When a nanosheet of 4H-tin diselenide [P6₃mc] (2 monolayers) is calculated with HSE06@PBE, the calculated E_gap is 1.19 eV. In the lab, bulk SnSe2 (trigonal, P-3m1) shows a band gap of 0.97 eV (indirect). We ran PBE+D3(BJ) on Mo₃ReS₅Te₃ [Cm] (remark: doubtful) and found that its density of electronic states g(E) within roughly 0.4 eV on either side of the Fermi level is 0.320 states/eV per atom. When ordered BaZr₀.₅Ti₀.₅O₃ [Fm-3m] is calculated with rigid-ion Morse (force field), the highest Γ-point phonon frequency of the simulation cell is 856.4 cm⁻¹. When germanium triphosphide(10-11) [R-3m] (film thickness 5.1 Å) is calculated with DFT-PBEsol, the surface energy is 0.49 J m⁻². We ran DFT-PBE on a neutral Ti vacancy (VTi) (site 1 of 2) in ordered Ba₀.₅Sr₀.₅TiO₃ [R3m] (30-atom supercell, referenced to the pure elements) (remark: doubtful: it includes the strain energy of another functional's geometry) and found that its E_f is 14.68 eV. When Ba2CaPbZr4O12 [I4/mmm] is calculated with DFT (LDA), the ΔHf is -3.41 eV atom⁻¹. We ran HSE06@PBE on monoclinic hafnium oxide(010) [P2₁/c] (film thickness 7.8 Å) and found that its valence band maximum below the vacuum level is 5.00 eV. When cesium chloride(110) [Pm-3m] (film thickness 11.2 Å) is calculated with PBE+D4, the valence band maximum below the vacuum level is 5.16 eV. In the lab, CsCl (Pm-3m) shows an ionisation energy of 7.71 eV (photoelectric threshold). When hafnium germanate(101) [I4₁/a] (film thickness 8.8 Å) is calculated with DFT-PBEsol, the surface energy is 1.70 J m⁻². When a nanosheet of HfTaTe₄ [P2/m] (layer count 1) is calculated with r2SCAN+rVV10, the density of electronic states g(E) within roughly 0.2 eV on either side of the Fermi level is 0.503 states/eV per atom. When Si on the Sb site (SiSb) in a sheet of BiSbTe₃ (+0.8% in-plane biaxial strain, 14.3% Si doping) is calculated with DFT-PBEsol, the maximum atom-resolved spin moment is 0.126 μB. We ran DFT-PBE on ordered Si₀.₅Ge₀.₅(100) [Pmma] (H-terminated 7.9 Å slab) and found that its calculated minimum direct band gap is 1.298 eV. We ran DFT-PBEsol on neutral interstitial Li (Liᵢ) in AlBP₂ [R3m] (cell size N_atoms = 28) and found that its calculated gap between the highest occupied and lowest unoccupied levels is 0.000 eV. When YSc₂InN₄ [I-4m2] is calculated with DFT-PBEsol, the average volume per atom is 12.4 Å^3/atom. We ran DFT-PBE on iron(001) [Fm-3m] (film thickness 3.4 Å) (remark: doubtful) and found that its density of electronic states g(E) within roughly 0.2 eV on either side of the Fermi level is 2.474 states/eV per atom. We ran PET-OMAD-S (machine-learned potential) on Si₂CGe(11-20) [R3m] (film thickness 10.1 Å) (remark: doubtful: the cells may differ in a second way, such as a distortion that only some of them made, so their differences needn't come from the stated change) and found that its surface energy is 0.56 J m⁻². When lanthanum hexaboride(111) [Pm-3m] (film thickness 7.2 Å) is calculated with DFT-PBEsol, the mean nearest-neighbor separation is 1.827 Å, the slab thickness between the outermost nuclei is 5.525 Å and the minimum interatomic distance is 1.619 Å. When a neutral N vacancy (VN) (next to 1 Ge and 2 Si) in ordered Ge₀.₅Si₂.₅N₄ [I-4] (28-atom supercell, referenced to the pure elements) is calculated with DFT-PBEsol, the E_f is 4.29 eV. When Hf on the Ti site (HfTi) in TiSi2-type titanium digermanide (with 12.5% hafnium) is calculated with DFT-r2SCAN, the lattice parameter a is 5.059 Å, the b is 8.657 Å, the unit-cell parameter c is 8.795 Å, the average distance from the impurity site to the 10 nearest atoms is 2.834 Å and the change in cell volume per atom is 1.372 %. When Zr₂Ni(101) [I4/mcm] (film thickness 4.0 Å) is calculated with DFT-r2SCAN (remark: doubtful: it includes the strain energy of another functional's geometry), the surface energy is 1.80 J m⁻². When Ge on the Si site (GeSi) in alpha-cristobalite silica [P4₁2₁2] (sublattice concentration 1/8) is calculated with DFT-PBE, the substitutional energy is 3.73 eV. When Si on the N site (SiN) in Ga₄NPAs₂ [I-4] (sublattice concentration 1/4) is calculated with DFT-PBE, the calculated gap between the highest occupied and lowest unoccupied levels is 0.000 eV. When Au on the Zn site (AuZn) in zinc gallate [I4₁/amd] (sublattice concentration 1/4) is calculated with PW91, the net spin magnetization integrated over the cell is 0.999 μB and the maximum atom-resolved spin moment is 0.467 μB. We ran optB88-vdW on a neutral Al vacancy (VAl) (6-fold site) in YScAlN₃ [Pm] (24-atom supercell, referenced to the pure elements) (remark: doubtful: it includes the strain energy of another functional's geometry) and found that its E_f is 8.06 eV. We ran PET-OMat-S (machine-learned potential) on TaNbC2 [P4/mmm] (remark: without LO-TO splitting) and found that its highest-frequency Γ mode without LO–TO splitting is 573 cm⁻¹. When a nanosheet of indium monosulfide [P6₃/mmc] (2 monolayers) is calculated with HSE06@PBE, the calculated E_gap is 2.18 eV. In experiments on bulk InS (Pnnm), the band gap is 1.9 eV (single crystal, 300 K, optical measurements). When CrB-type vanadium monoboride is calculated with DFT-PBE, the average volume per atom is 9.1 Å^3/atom. In experiments on it, the volume is 9.16 Å³/atom (295 K, diffraction). We ran SevenNet-l3i5 (machine-learned potential) on Ti₂GeO₆ [C2] and found that its bulk modulus B0 is 15 GPa. When S on the P site (SP) in MgCdPI [P3m1] (at a (0001) biaxial strain of -1% (ordered structure's axes), site fraction 1/9) is calculated with RPBE (remark: doubtful: it includes the strain energy of another functional's geometry), the substitutional energy is -0.21 eV. When the (11-20) surface of GeSi2C2Sn [P3m1] (7.0 Å film) is calculated with DFT-PBE (remark: doubtful: it includes the strain energy of another functional's geometry), the surface energy is 0.90 J m⁻². We ran DFT (LDA) on GaAl₂(001) [C2/c] (film thickness 6.9 Å) and found that its vacuum work function is 4.14 eV. When PtAuSn₈ [C222] is calculated with SevenNet-0 (machine-learned potential), the lowest ω_opt(Γ) (< 0 if imaginary) is 21.47 cm⁻¹.